Computed values

Compound & Symmetry & Case & Theory & Volume per atom [Å³/atom] & experimental value \\
\hline
aluminium tantalate & P4̄m2, #115 & - & rSCAN & 9.8 & AlTaO4 (C2/m): volume 11.73 Å³/atom (diffraction) \\
In1 O3 Sc1 & R3c, #161 & -0.75% biaxial strain in the (10-10) plane & GGA-PBEsol & 12.1 & - \\
C4 Mo3 Nb3 & P4mm, #99 & +1.6% biaxial strain in the (001) plane & r²SCAN & 12.6 & - \\
As3 Ga2 In1 & Imm2, #44 & - & GGA-PBE & 25.6 & - \\
Ru5CuAl6 & Cmmm & -1.2% uniaxial strain along [001] & GGA-PBEsol & 13.1 & - \\
Ca1 Cl1 Sb1 & Fmmm, #69 & - & LDA & 25.5 & - \\
Ge1 Sn1 & R3̄m, #166 & -1.5% biaxial strain in the (0001) plane & GFN1-xTB (tight binding) & 27.9 & - \\
Ge1 Sc2 Se2 Te2 & Imm2, #44 & -3% uniaxial strain along [001] & GGA-PBE & 26.1 & - \\
cubic lanthanum aluminum oxide & Pm3̄m, #221 & at 2 GPa & GGA-PBEsol & 10.6 & LaAlO3 (Pm-3m) at ambient pressure: volume 11.08 Å³/atom (diffraction) \\
CuAlSn & I4mm & - & PET-OMat-S (machine-learned potential) & 18.5 & - \\
As2 Cl2 Ge1 Si1 & Pmm2, #25 & - & r2SCAN+D3(BJ) & 25.4 & - \\
Li2 Mg2 O5 Pb2 & P3̄m1, #164 & - & GGA-PBE & 12.2 & - \\
MnP-type iron arsenide & - & +1.5% biaxial strain in the (001) plane & GGA-PBEsol & 13.1 & unstrained FeAs (Pnma): volume 13.82 Å³/atom (diffraction) \\
Mo1 N2 Zr1 & P6̄m2, #187 & - & PET-OMat-S (machine-learned potential) & 10.9 & - \\
Cl1 P1 W1 & P6̄m2, #187 & - & PBE+D3(BJ) & 16.9 & - \\
Hf1 O6 Sr2 Ti1 & P4/mmm, #123 & +1.5% biaxial strain in the (110) plane & GGA-PBE & 13.5 & - \\